| Formula | Symmetry | Case | Method | Remark | Result | measured |
|---|---|---|---|---|---|---|
| MgPb$_{3}$S$_{4}$ | C2/m | - | LC-ωPBE | - | computed smallest direct gap 5.908 eV | - |
| Ba$_{2}$ZnTeO$_{6}$ | Fm-3m | - | SG4 | doubtful | mean clamped-ion dielectric constant 4.866; zero-frequency electronic refractive index (directional average) 2.206 | - |
| NiMoO$_{3}$ | R-3 | (0001)-plane biaxial strain: +2% | v2-sregTM | - | magnetic moment 0.2 μB per atom | - |
| HfTiGe$_{2}$C$_{4}$ | P3m1 | same cell size and shape as HfTiSi$_{2}$C$_{4}$ | hybrid DFT (HSE06) | - | computed smallest direct gap 1.984 eV | - |
| Fe2Co | I4/mmm | at 8 GPa | AM05 | - | average DOS within approximately ±0.2 eV of the Fermi level 0.601 states/eV per atom; mean magnitude of the group velocity on the Fermi surface 4.261 10⁵ m/s; near-E$_{F}$ spin polarization -42.47 %; maximum atom-resolved spin moment 2.519 Bohr magnetons | - |
| TaMo$_{3}$Se$_{7}$Te | P3m1 | - | HSE06+D3(BJ) | - | formation energy -0.7 eV per atom | - |
| Ag$_{2}$ZnPbSe$_{4}$ | I-42m | under an applied pressure of 3 GPa | DFT (r2SCAN) | - | V/N 26 Å³ per atom | - |
| LiN$_{3}$ | R-3m | - | DFT (LDA) | doubtful | harmonic mean of the directional hole effective masses 1.902 m₀ | - |
| Si | Pbam | - | DFT (r2SCAN) | - | computed smallest direct gap 1.264 eV | Si (Fd-3m): smallest direct gap = 3.4 eV (298 K, at Γ) |
| Tl$_{2}$PdHgCl$_{6}$ | C2/m | [001]–[010] shear strain: +3% | DFT (r2SCAN) | - | avg. NN distance r$_{NN}$ 2.487 angstrom; smallest first-neighbour distance of mercury 2.319 angstrom; distance from Hg to its farthest first-shell neighbor 2.319 angstrom | - |
| δ-WN | P-6m2 | - | DFT (r2SCAN) | - | V/N 10 Å³ per atom | volume = 10.23 Å³/atom (diffraction) |
| In$_{6}$NbSbTe$_{4}$ | C2/m | - | DFT (r2SCAN) | - | bulk modulus B$_{0}$ 34 GPa | - |
| WRu2Zn | Fm-3m | - | PBEsol+DMFT | - | highest long-lived on-site d-electron moment in the paramagnetic (PM) phase 0.000 Bohr magnetons; max. instantaneous d moment 1.463 Bohr magnetons; quasiparticle mass enhancement 1/Z 1.068 | - |
| MoVRuC | P-3m1 | - | DFT (PBEsol) | without LO-TO splitting | highest-frequency Γ mode without LO–TO splitting 684 cm^-1 | - |
| Sr$_{6}$SnPbNF | F-43m | - | PBEsol+D3(BJ) | without LO-TO splitting | highest-frequency Γ mode without LO–TO splitting 405 cm^-1 | - |
| Ga$_{3}$Al$_{2}$As$_{2}$Sb$_{3}$ | R3m | - | DFT (r2SCAN) | - | V/N 26 Å³ per atom | - |
| CsKAuP | P2$_{1}$/m | under an applied pressure of 2 GPa | B3LYP | - | computed smallest direct gap 1.822 eV | - |
| KRbTl$_{2}$O$_{2}$ | Cm | biaxially strained by -2.4% in the (010) plane, cell otherwise fixed | TPSSh | - | computed band gap E$_{g}$ 1.8 eV | - |
| BaIrNiCu | R3m | (0001)-plane biaxial strain: +0.8% | DFT (PBEsol) | doubtful | mean magnitude of the group velocity on the Fermi surface 2.281 10⁵ m/s | - |
| Co4Ni | I4/m | - | r²SCAN+rVV10 | - | computed band gap E$_{g}$ 0.0 eV | - |
| Cd$_{2}$HfSnO$_{6}$ | R3 | (0001)-plane biaxial strain: +1.5% | LC-ωPBE | - | computed band gap E$_{g}$ 8.9 eV | - |
| K$_{2}$CaCd$_{2}$Te$_{4}$ | C2/m | - | DFT (r2SCAN) | - | lowest zone-center optical phonon frequency (negative if imaginary) 41.37 cm^-1; mean clamped-ion dielectric constant 5.433; zero-frequency electronic refractive index (directional average) 2.331 | - |
| NiZnAl | P4$_{2}$/mmc | - | DFT (LDA) | - | formation energy -0.4 eV per atom | - |
| V$_{2}$MoRu | Fm-3m | - | DFT (LDA) | - | average DOS within approximately ±0.2 eV of the Fermi level 0.554 states/eV per atom | - |